First-principles data

cubic NiSi2 (nickel disilicide) (space group Fm-3m), under uniaxial strain of -0.8% in the [001] direction / PET-OMAD-S (machine-learned potential) / total energy per atom referenced to zero strain: 0.309 meV/atom / longitudinal stress in uniaxial tension (+) or compression (−): -0.967 GPa
tetragonal InH2F (space group P4/mmm) / PW91 / single-crystal elastic constant C33: 222.3 GPa / single-crystal elastic constant C44: 9.98 GPa / Poisson's ratio (Hill): 0.290 / longitudinal sound speed in the polycrystalline material: 4.984 km s⁻¹ / polycrystalline transverse sound velocity: 2.709 km s⁻¹ / elastic-constant Debye temperature TD: 358.5 K
orthorhombic Cd3BiAs (space group Cmme) / GGA-PBEsol / volume: 27 A^3/atom
tetragonal Fe9PtNi2 (space group P4/mmm) / EAM (force field) (remark: doubtful: it relaxed to a cell whose proportions differ from the given one's by over 8%; without LO-TO splitting) / ω_max(Γ): 317 cm⁻¹
ordered WSe1.5S0.5, sheet, in-plane εxx = εyy = +2.4% / GGA-PBE (remark: doubtful) / CBM depth below vacuum: 3.9 eV
trigonal AuPdSn2 (space group P-3m1), keeping the AuInSn2 lattice / GGA-PBE / D(E) averaged from about 0.2 eV below to about 0.2 eV above EF: 0.443 states/eV per atom / ⟨vF⟩: 8.229 10⁵ m/s
cubic IrSi (iridium monosilicide) (space group P2_13) / vdW-DF-C09 / volume: 13 A^3/atom [measured: IrSi (Pnma): volume = 13.99 Å³/atom (diffraction)]
tetragonal Ba2TiSnO6 (space group P4/mmm) / rVV10 / isotropic shear modulus μ (Hill approximation): 97.08 GPa / Hill Young's modulus EH: 239.9 GPa
orthorhombic VTaO4 (space group Cmc2_1) / PBE+U / largest on-site spin moment: 1.894 μ_B
tetragonal TlSbO2 (space group P4mm), (001) biaxial strain, ε∥ = -2.25%, ε⊥ = 0 / PBE+D3(BJ) (remark: without LO-TO splitting) / ω_max(Γ): 505 cm⁻¹
tetragonal MnPtNi6 (space group P4/mmm), keeping the MnFeNi6 lattice / GGA-PBEsol / average nearest-neighbour interatomic distance: 2.442 Å / average Pt-site bond length (12 nearest neighbors): 2.506 Å
orthorhombic TiWO5 (space group Pmc2_1) / GGA-PBEsol / volume: 16 A^3/atom
ZnPbSSe (space group P3m1) / GGA-PBEsol / calculated bandgap: 0.7 eV
orthorhombic RuCo4Si10 (space group Immm) / GGA-PBEsol / D(E) averaged from about 0.4 eV below to about 0.4 eV above EF: 0.422 states/eV per atom
trigonal ordered Sc0.5Al0.5N (space group P3m1) / HSE / calculated smallest valence-to-conduction band gap at the same k-point: 4.616 eV
tetragonal MgCu2GeTe4 (space group I-4) / PBE+D2 (remark: doubtful: it includes the strain energy of another functional's geometry) / formation energy from the elements: -0.2 eV/atom
hexagonal Ni6PSn2 (space group P-62m) / GGA-PBE / wavenumber of the lowest-lying optical phonon at the Brillouin zone centre (negative if imaginary): 98.54 cm⁻¹
CuSO4 (space group F-43m) / SevenNet-l3i5 (machine-learned potential) / volume: 21 A^3/atom [measured: CuSO4 (Pnma): volume = 11.27 Å³/atom (100 K, diffraction)]
rhombohedral Li8HfO6 (space group R-3), ε_biax = +3.6% in the (0001) plane / r²SCAN / orientationally averaged effective hole mass (harmonic average): 1.312 m_e
S (space group P3121) / GW (G₀W₀@PBE) / calculated smallest valence-to-conduction band gap at the same k-point: 3.437 eV
orthorhombic ordered SnW0.5Mo0.5S4 (space group Pmm2) / rev-vdW-DF2 (remark: doubtful: it includes the strain energy of another functional's geometry) / formation energy from the elements: -0.5 eV/atom
tetragonal SrTiO3 (STO) (space group P4/mbm), ε_biax = +0.8% in the (110) plane / GGA-PBEsol / total energy per atom referenced to zero strain: 1.626 meV/atom / mean in-plane stress (negative in compression): 2.996 GPa
tetragonal ordered In0.25Sc0.25Al0.5N (space group P-42m), keeping the InGaAl2N4 lattice / HSE / calculated smallest valence-to-conduction band gap at the same k-point: 4.017 eV
GaNbP2I2 (space group P2/m) / PBE+D3(BJ) / D(E) averaged from about 0.2 eV below to about 0.2 eV above EF: 0.528 states/eV per atom
monoclinic PbGa2O4 (space group Cc), ε_biax = -1.5% in the (001) plane / GGA-PBE (remark: doubtful) / orientationally averaged effective hole mass (harmonic average): 2.463 m_e
spinel cadmium chromium sulfide (space group Fd-3m) / PET-OMat-S (machine-learned potential) / volume: 20 A^3/atom [measured: volume = 19.05 Å³/atom (diffraction)]
4H-silicon carbide (space group P6_3mc), ε_biax = +3% in the (0001) plane / HSE06@PBE / calculated bandgap: 2.9 eV [measured: unstrained SiC (4H polytype, P63mc): band gap = 3.26 eV]
WMo3S7Se (space group P3m1), +1% biaxial strain in the (0001) plane / r2SCAN+rVV10 / orientationally averaged effective hole mass (harmonic average): 0.923 m_e / total energy per atom referenced to zero strain: 3.217 meV/atom / mean in-plane stress (negative in compression): 2.761 GPa
cubic ZrTaF6 (space group Fm-3m) / PBE+U / volume: 18 A^3/atom
PtSi (space group P213) / LAK / D(E) averaged from about 0.2 eV below to about 0.2 eV above EF: 0.175 states/eV per atom
trigonal Ga3PAs2 (space group P3m1) / GGA-PBEsol / calculated bandgap: 0.8 eV
orthorhombic TiIr2NbO8 (space group Cmmm) / r²SCAN / D(E) averaged from about 0.4 eV below to about 0.4 eV above EF: 0.276 states/eV per atom